DFT results

As measured, SmNbO4 (C2/c) has a band gap of 4.95 eV (monoclinic fergusonite, powder, UV-vis diffuse reflectance). Within HSE06, SmNbO4 (space group C2/c) (remark: 4f levels left out) is found to have a theoretical lowest direct bandgap of 5.41 eV. Within HSE06 with spin-orbit coupling, BaAg2SnS4 (space group I222) (geometry optimized with r2SCAN) is found to have a theoretical lowest direct bandgap of 1.94 eV. In the lab, CdCl2 (R-3m) shows a band gap of 6.4 eV (single crystal, near-normal-incidence reflectance). Within r2SCAN-L, CdCl2 (space group R-3m) is found to have a theoretical lowest direct bandgap of 4.06 eV. In the lab, Al2O3 (R-3c) shows a band gap of 8.8 eV (α (sapphire)). Within HSE06, sapphire (Al2O3) is found to have a theoretical lowest direct bandgap of 8.16 eV. Within r2SCAN0, calcite-type GaBO3 (space group R-3c) (geometry optimized with r2SCAN) is found to have a theoretical lowest direct bandgap of 7.53 eV. As measured, Cs2MgSn3Se8 (P212121) has a band gap of 1.92 eV (orthorhombic). Cs2MgSn3Se8 (space group P212121) was studied in LAK, where its theoretical lowest direct bandgap equals 1.86 eV. Measurements on BiTaO4 (P-1) find a band gap of 2.77 eV (powder, UV-visible diffuse reflectance). Within revPBE, BiTaO4 (space group Pnna) is found to have a theoretical lowest direct bandgap of 3.10 eV. Experiment gives Y3Sc2Al3O12 (Ia-3d) a band gap of 6.0 eV (garnet, 298 K). Y3Sc2Al3O12 (space group Ia-3d) (geometry optimized with r2SCAN) was studied in an optimally tuned hybrid with spin-orbit coupling, where its theoretical lowest direct bandgap equals 7.27 eV. helvine (Be3Mn4Si3O12S) was studied in revPBE, where its theoretical lowest direct bandgap equals 2.78 eV. Pb7O4(BO3)Br3 (space group C2/c) was studied in RPBE (remark: it relaxed far from the starting structure), where its theoretical lowest direct bandgap equals 2.46 eV. Within an optimally tuned hybrid with spin-orbit coupling, delta-CsPbI3 (space group Pnma) (on the r2SCAN+rVV10 structure) is found to have a theoretical lowest direct bandgap of 3.39 eV. Experiment gives Cs2CdGe3Se8 (P212121) a band gap of 2.49 eV (orthorhombic). Within optB88-vdW, Cs2CdGe3Se8 (space group P212121) is found to have a theoretical lowest direct bandgap of 1.25 eV.